Simulation summary

formula & space group & case & measured & method & remark & result \\
\hline
K1 La1 O6 Sn2 & P4/mmm, No. 123 & - & - & DFT (PBEsol) & - & calculated E_g^dir 1.630 eV \\
Mo1 S4 Ta1 & Pm, No. 6 & +2.4% equibiaxial strain in (001), other strain components zero & - & DFT (LDA) & - & density of electronic states g(E) within roughly 0.2 eV on either side of the Fermi level 0.433 states/eV per atom \\
As1 In4 P2 Sb1 & Pmm2, No. 25 & - & - & DFT (PBE) & - & mean atomic volume 30 Å^3/atom \\
Rb3MgNi2F9 & P63/mmc & - & - & DFT (r2SCAN) & - & largest atomic spin magnetic moment 1.760 μ_B \\
Hf3ZrO8 & P-4m2 & - & - & SevenNet-l3i5 (machine-learned potential) & - & heat of formation -3.4 eV atom⁻¹ \\
Bi1 Hf2 K1 O6 & Pmm2, No. 25 & -1.5% [010] uniaxial strain & - & DFT (r2SCAN) & - & lattice constant a 4.093 Å; unit-cell parameter b 8.152 Å; length of lattice vector c 4.165 Å; crystal density 8.376 g cm⁻³; average nearest-neighbor distance ⟨d_NN⟩ 2.132 Å; shortest Hf nearest-neighbour distance 1.982 Å \\
AlGa5N6 & P31m & - & - & PET-OMat-S+D3(BJ) (machine-learned potential) & - & mean atomic volume 11 Å^3/atom \\
La2MoO6 & R-3 & - & La2MoO6 (I-42m): band gap 3.65 eV (powder, absorption edge from reflection spectrum) & DFT (PBE) & - & calculated E_g^dir 2.472 eV \\
rhombohedral perovskite BiAlO3 & - & - & - & DFT (PBE) & - & mean atomic volume 11 Å^3/atom \\
Ga1 N1 & - & - & band gap 3.4 eV (hexagonal) & DFT (LDA) & - & calculated energy gap 2.0 eV \\
NaCl-type YbS & - & - & zone-centre TO phonon 199 cm⁻¹ (IR) & DFT (r2SCAN) & without LO-TO splitting & highest optical phonon frequency at Γ 228 cm^-1 \\
Fe6 Ge3 Li1 Si1 & R3m, No. 160 & - & - & DFT (PBE) & - & heat of formation -0.2 eV atom⁻¹ \\